Calculated properties

Within DFT-PBEsol, monoclinic CdAuTlS2 (P2/c) (with the lattice vectors of TlAgCdS2) is found to have a mean electron mass of 0.34 electron masses. Within DFT (r2SCAN), tetragonal Cu2USi2 (P4/nmm) is found to have a volume of 15.8 Å³ per atom. Experiment gives Cu2USi2 (I4/mmm) a volume of 15.75 Å³/atom (diffraction). Within DFT-PBEsol, tetragonal Al2Mn2Y (I4/mmm) (remark: not the ground state) is found to have a volume of 17.3 Å³ per atom. triclinic C8H12Cl4N4O2V2 (P-1) (pressure: 1 GPa) was studied in LDA+U, where its net moment equals 0.06 μB per atom. Within DFT-PBEsol, tetragonal AlTlPo2 (I4/mcm) (+1.5% biaxial strain parallel to (001)) is found to have an onset of strong absorption (10 per μm) of 1.404 eV, a reflectance at 589 nm of 49.45 %, a refractive index at 589 nm of 5.047, an extinction coefficient at 589 nm of 1.835, a refractive index at 193 nm of 0.873 and an extinction coefficient at 193 nm of 2.171. rhombohedral Cu7W6 (R-3m) (+3% axial strain in the [1-100] direction) was studied in SevenNet-0 (machine-learned potential), where its volume equals 13.4 Å³ per atom. monoclinic Re2HfS3Se2Te (Cm) was studied in r2SCAN+rVV10, where its mean electron mass equals 1.21 electron masses. Within WC, tetragonal FeRh2Nb (P4/mmm) is found to have a net moment of 0.77 μB per atom. Within DFT (r2SCAN), rhombohedral Co2Ca3O6 (R-3c) is found to have a net moment of 0.00 μB per atom. In the lab, Co2Ca3O6 (R-3c) shows a saturation moment per atom of 0.4364 μB (Co2Ca3O6-type chain structure, magnetization). Within rev-vdW-DF2, monoclinic Ga2Se2S (Cm) (with the lattice vectors of Sb2Se2S) (remark: doubtful: the gap is so narrow that the bands may be inverted) is found to have a hole mass (harmonic mean over directions) of 0.604 m_e. Within mBJ, Mg2BeCd3Te6 (P3m1) (-0.5% biaxial strain in the (0001) plane) is found to have a mean electron mass of 0.20 electron masses. tetragonal SnCoLa (P4/nmm) was studied in MACE-MPA-0 (machine-learned potential), where its bulk modulus equals 55 GPa. Within MEAM (force field), tetragonal Co8Ti (I4/mmm) is found to have a bulk modulus of 194 GPa. Within SOGGA, Ti4MnSe8 (C2/m) is found to have a density of states within about 0.4 eV of the Fermi level of 0.508 states/eV per atom, a spin polarisation near the Fermi level of -7.35 % and a largest spin moment on one atom of 3.332 μB. monoclinic C4H3BrN2 (P21/c) (pressure: 1 GPa) was studied in r2SCAN+D3(BJ), where its volume equals 11.3 Å³ per atom. When C4H3BrN2 (P21/c) at ambient pressure is measured, the volume is 12.61 Å³/atom (193 K, diffraction). Within hybrid DFT (HSE06), cubic Cu3BeTe4 (P-43m) is found to have a theoretical band gap of 0.00 eV. Within SevenNet-0 (machine-learned potential), VCo2Pt (P4/mmm) is found to have an elastic constant C44 of 77.99 GPa, a Poisson's ratio (Hill average) of 0.390, a longitudinal speed of sound in a polycrystal of 5.040 km/s, a transverse speed of sound in a polycrystal of 2.140 km/s and an elastic Debye temperature of 311.7 K. P2Te3 (C2/m) was studied in r2SCAN+D3(BJ), where its density equals 5.711 g/cm³, its mean distance to the nearest neighbour equals 2.753 Å, its lattice constant a equals 6.739 Å, its lattice constant b equals 3.892 Å, its lattice constant c equals 9.860 Å and its β of the conventional cell equals 90.02 °. SrCoPdO6 (P-31m) was studied in DFT-PBEsol (remark: doubtful: a missing or small moment may come from starting with too little spin, or none), where its density of states within about 0.4 eV of the Fermi level equals 0.689 states/eV per atom and its spin polarisation near the Fermi level equals -18.89 %. TaCoIrNi (Pmmm) was studied in OFR2, where its net moment equals 0.18 μB per atom. orthorhombic NiPt2Hf3Si3 (Imm2) was studied in vdW-DF-cx, where its theoretical smallest direct gap equals 0.924 eV. Within PBEsol+DMFT, monoclinic Zr2TiHfO2 (Pm) (ordered Pm structure with 46% unlike-atom pairs) is found to have a largest lasting moment of a d shell in the paramagnet of 0.093 μB, a largest instantaneous moment of a d shell of 1.502 μB and a mass enhancement of the quasiparticles of 1.080. tetragonal SnFe6Si (P4/mmm) (+3.6% axial strain in the [110] direction) was studied in DFT-PBEsol, where its net moment equals 1.40 μB per atom. Within DFT (r2SCAN), Cu3AgTiTe4 (I222) (-2.4% biaxial strain in the (001) plane, other dimensions held) is found to have a mean electron mass of 0.79 electron masses.